{"formula": "Cs2O", "sg": "R-3m", "case": "(11-20) surface, 10.7 Å film", "xc": "HSE06", "calculated Eg^dir [eV]": 1.387, "experiment": "bulk Cs2O (R-3m): smallest direct gap = 2.2 eV (powder, 4.2 K, optical absorption)"}
{"formula": "ScNi3", "sg": "No. 221", "case": "cobalt atom occupying a nickel lattice site (CoNi), dopant: Co, 16.7%", "xc": "PBEsol", "density of states N(E) averaged over approximately EF ± 0.4 eV [states/eV per atom]": 1.018, "spin polarization around the Fermi energy [%]": -45.02, "net μ_spin per cell [Bohr magnetons]": 2.058, "highest spin moment of any atom [Bohr magnetons]": 1.099}
{"formula": "ordered Hg0.75Zn0.25Se0.5S0.5", "sg": "No. 6", "xc": "Stillinger-Weber (force field)", "modulus of rigidity (Hill average) [GPa]": 23.53, "E_Hill [GPa]": 62.87, "frequency of the highest optical mode at Γ in the computed cell [cm^-1]": 395.3, "VRH Poisson's ratio": 0.336, "longitudinal sound velocity vl (polycrystalline) [km/s]": 3.607, "polycrystalline shear wave velocity [km/s]": 1.793}
{"formula": "L12 TiZn3", "xc": "PBEsol", "lattice parameter a [angstrom]": 3.856, "experiment": "a = 3.94 Å (cubic)"}
{"formula": "SnSSe", "sg": "No. 156", "case": "neutral vacant sulfur site (VS) (site 4 of 4), calculated in a cell of 36 atoms", "xc": "PBE+D3(BJ)", "mean outward relaxation of the nearest neighbours around the defect [angstrom]": 0.074, "maximum atomic displacement in the host lattice [angstrom]": 0.627}
{"formula": "Au2PbP2", "sg": "No. 63", "case": "neutral vacant gold site (VAu) (3-fold site), 30-atom supercell, referenced to the pure elements", "xc": "PBE+D3(BJ)", "remark": "doubtful: it includes the strain energy of another functional's geometry", "E_f [eV]": 0.68}
{"formula": "ordered AlAs0.5Sb0.5", "sg": "No. 160", "xc": "PBE", "reciprocal of the direction-averaged inverse hole effective mass [m₀]": 0.179, "modulus of rigidity (Hill average) [GPa]": 33.07, "E_Hill [GPa]": 82.94, "elastic stiffness coefficient c11 [GPa]": 104.7, "elastic stiffness coefficient c12 [GPa]": 33.29}
{"formula": "NiAs-type lanthanum monoiodide", "xc": "r²SCAN+rVV10", "volume per atom [A^3/atom]": 32.8, "experiment": "volume = 32.46 Å³/atom (diffraction)"}
{"formula": "B2AsSb", "sg": "R3m", "case": "neutral As vacancy, 28-atom cell", "xc": "PBE0", "remark": "doubtful", "calculated widest gap in the density of states around EF [eV]": 0.548}
{"formula": "(11-20)-oriented ordered Mg0.5Cd0.25Zn0.25O surface", "sg": "No. 156", "case": "thickness t = 6.6 Å", "xc": "HSE06", "E_vac − E_VBM [eV]": 6.72}
{"formula": "(11-20)-oriented GaAlNP surface", "sg": "No. 160", "case": "thickness t = 8.7 Å", "xc": "PBE+D3(BJ)", "remark": "doubtful: it includes the strain energy of another functional's geometry", "surface energy σ [J m-2]": 0.59}
{"formula": "gallium(II) selenide (GaSe)", "sg": "No. 187", "xc": "LDA", "remark": "doubtful: it includes the strain energy of another functional's geometry", "formation energy from the elements [eV/atom]": -0.53, "experiment": "formation enthalpy = -159 kJ/mol (298 K)"}
{"formula": "RuNi2AgAl4", "sg": "P4/mmm", "case": "neutral Ag vacancy, 32-atom cell", "xc": "PBEsol", "density of states N(E) averaged over approximately EF ± 0.4 eV [states/eV per atom]": 0.444}
{"formula": "ordered Sn0.75Si0.25S2", "sg": "No. 12", "case": "2D slab, 2-layer slab", "xc": "PBE+D3(BJ)", "cleavage energy [J m-2]": 0.34}
{"formula": "zinc(II) sulfide (ZnS)", "case": "(10-10) surface slab, ~10 Å thick, outermost S replaced by Se", "xc": "PBE", "E_vac − E_VBM [eV]": 5.52}
{"formula": "TiPdGe", "sg": "P31m", "case": "neutral Ge vacancy (next to 6 Pd and 3 Ti), 27-atom cell", "xc": "PBEsol", "density of states N(E) averaged over approximately EF ± 0.4 eV [states/eV per atom]": 0.670}
{"formula": "TaSiC2", "sg": "No. 156", "xc": "rev-vdW-DF2", "density of states N(E) averaged over approximately EF ± 0.4 eV [states/eV per atom]": 0.250}
{"formula": "BiSbI6", "sg": "No. 146", "case": "2D slab, 3-layer slab", "xc": "HSE06@PBE", "calculated band-gap energy [eV]": 2.78}
{"formula": "aluminum antimonide (AlSb)", "sg": "No. 216", "case": "(110) facet, thickness t = 13.1 Å", "xc": "r2SCAN", "E_vac − E_VBM [eV]": 5.08, "experiment": "ionisation energy = 5.22 eV ((110) face)"}
{"formula": "ThGeSe", "sg": "I4/mmm", "case": "neutral Ge-on-Se antisite, 30-atom cell, from the pure elements", "xc": "PBEsol", "E_f [eV]": 2.91}
{"formula": "silver indium diselenide (AgInSe2)", "sg": "No. 129", "case": "(100) facet, thickness t = 7.9 Å", "xc": "r2SCAN", "calculated Eg^dir [eV]": 0.359, "experiment": "bulk AgInSe2 (I-42d): band gap = 1.22 eV (single crystal, 295 K, optical absorption edge)"}
{"formula": "Ge5C3", "sg": "No. 215", "xc": "PBEsol", "formation energy from the elements [eV/atom]": 0.60}
{"formula": "(11-20)-oriented ordered Ga0.5Al0.5N surface", "sg": "No. 166", "case": "thickness t = 8.9 Å", "xc": "HSE06@PBE", "calculated Eg^dir [eV]": 1.445}
{"formula": "TaSnSe4", "sg": "No. 164", "case": "neutral tin-on-selenium antisite defect (SnSe) (next to 3 Ta), calculated in a cell of 24 atoms", "xc": "PBE+D3(BJ)", "density of states N(E) averaged over approximately EF ± 0.4 eV [states/eV per atom]": 0.422}